Q: What does HSE12s give for Hf4Zr4CN (space group C2/m)?
A: The DOS within ~0.2 eV of EF is 0.625 states/eV per atom.

Q: What does hybrid DFT (HSE06) give for La2ZnSb4 (space group P-4m2) (on the lattice of Y2ZnSb4)?
A: The DOS within ~0.2 eV of EF is 0.231 states/eV per atom.

Task: estimate the hybrid DFT (HSE06) result for tetragonal Mn3Ge (space group I4/mmm).
Answer: DOS within ~0.2 eV of EF 0.292 states/eV per atom, degree of spin polarisation around EF -51.45 % and max. atomic spin moment ms 3.969 Bohr magnetons
Measurements on Mn3Ge (I4/mmm) find an ordered moment of 1.9 μB (D0_22, for Mn, 298 K, composition Mn3.4Ge, site II).

Task: estimate the rev-vdW-DF2 result for cubic IrSn2 (space group Fm-3m).
Answer: DOS within ~0.2 eV of EF 0.463 states/eV per atom and mean Fermi velocity ⟨vF⟩ 7.203 10⁵ m/s

Q: What does DFT-PBEsol give for monoclinic Ge2MoTe4 (space group C2/m)?
A: The DOS within ~0.2 eV of EF is 0.434 states/eV per atom.

Task: estimate the DFT-PBEsol result for SrHgIn3 (space group I4mm).
Answer: DOS within ~0.2 eV of EF 0.253 states/eV per atom

Q: What does DFT (LDA) give for orthorhombic Ta2W3Pb (space group Cmmm)?
A: The DOS within ~0.2 eV of EF is 0.610 states/eV per atom.

Task: estimate the hybrid DFT (HSE06) result for trigonal Ti3SSe2Te3 (space group P3m1).
Answer: DOS within ~0.2 eV of EF 0.225 states/eV per atom

Q: What does DFT (r2SCAN) give for full-Heusler Co2FeSi (-1.5% [111] uniaxial strain)?
A: The DOS within ~0.2 eV of EF is 0.153 states/eV per atom, the mean Fermi velocity ⟨vF⟩ is 10.03 10⁵ m/s, the degree of spin polarisation around EF is 75.67 % and the max. atomic spin moment ms is 3.172 Bohr magnetons.
In experiments on unstrained Co2FeSi (L2_1 full Heusler, Fm-3m), the ordered moment is 2.6 μB (for Fe, 300 K, XMCD at L2).

Task: estimate the r2SCAN+SOC result for TiMo (space group Fd-3m).
Answer: DOS within ~0.2 eV of EF 1.509 states/eV per atom

Task: estimate the MVS result for orthorhombic Sn3S (space group Pmm2) (+3% (001) biaxial strain) (remark: doubtful: the k-mesh, or the interpolation on it, may be too coarse).
Answer: DOS within ~0.2 eV of EF 0.335 states/eV per atom and mean Fermi velocity ⟨vF⟩ 8.136 10⁵ m/s

Task: estimate the hybrid DFT (HSE06) result for NbMnC (space group P-62m) (on the lattice of HfMnC).
Answer: DOS within ~0.2 eV of EF 0.290 states/eV per atom

Q: What does DFT-PBEsol give for cubic ReCo2Ge (space group Fm-3m)?
A: The DOS within ~0.2 eV of EF is 1.758 states/eV per atom, the mean Fermi velocity ⟨vF⟩ is 1.486 10⁵ m/s, the degree of spin polarisation around EF is -45.74 % and the max. atomic spin moment ms is 0.992 Bohr magnetons.

Task: estimate the DFT-PBEsol result for orthorhombic Au2SiSTe2 (space group Fmm2) (in the unit cell of In2SiSTe2) (remark: doubtful).
Answer: DOS within ~0.2 eV of EF 0.462 states/eV per atom

Task: estimate the MGGAC result for tetragonal HfMoN2 (space group P4/mmm).
Answer: DOS within ~0.2 eV of EF 0.601 states/eV per atom and mean Fermi velocity ⟨vF⟩ 4.879 10⁵ m/s

Q: What does DFT-PBEsol give for trigonal RuAg2Cu3 (space group P3m1) (+1.2% (0001) biaxial strain)?
A: The DOS within ~0.2 eV of EF is 0.641 states/eV per atom, the degree of spin polarisation around EF is 1.62 % and the mean in-plane stress σ∥ (positive = tensile) is 3.750 GPa.